| Crystal | Symmetry | System | Method | Remark | Result | expt. |
|---|---|---|---|---|---|---|
| Li2GaRhO4 | #10 | - | N12 | doubtful: it includes the strain energy of another functional's geometry | formation energy -1.60 eV per atom | - |
| RuO4 | #121 | at 6 gigapascals | vdW-DF3-opt2 | - | volume 12.3 Å³ per atom | - |
| WTiC2 | #174 | - | MS-PBEl | - | volume 11.3 Å³ per atom | - |
| ordered InSe0.5S0.5 | #10 | - | DFT-PBEsol | doubtful: it relaxed to a cell whose proportions differ from the given one's by over 8% | volume 24.3 Å³ per atom | - |
| RbInS2 | #140 | - | TASK | - | hole mass (harmonic mean over directions) 0.991 m_e | - |
| Rb3WO3F3 | #146 | - | DFT-PBEsol | - | elastic constant C33 34.50 GPa; elastic constant C44 16.70 GPa; Poisson's ratio (Hill average) 0.326; longitudinal speed of sound in a polycrystal 3.215 km/s; transverse speed of sound in a polycrystal 1.633 km/s; elastic Debye temperature 204.6 K | - |
| BaZnO2 | #152 | - | PBEsol+D3(BJ) | - | volume 16.1 Å³ per atom | volume = 16.84 Å³/atom (diffraction) |
| Sr2IrRhIn4 | #38 | - | HSEsol | - | calculated band gap 0.00 eV | - |